* FeSi-type PdGa: vdW-DF3-opt2 cell length a 4.926 Å [experiment: a = 4.89 Å (powder X-ray diffraction)]
* AuCu3-type LuPd3: HSEsol formation energy -1.05 eV atom⁻¹
* YCd4O(BO3)3 in Cm: HSEsol cell length a 7.847 Å, lattice constant b 15.588 Å, unit-cell edge length c 3.461 Å, angle between the a and c axes 99.91 degrees
* monoclinic ZnWO4: RPBE (remark: it relaxed far from the starting structure) ε∞ 3.72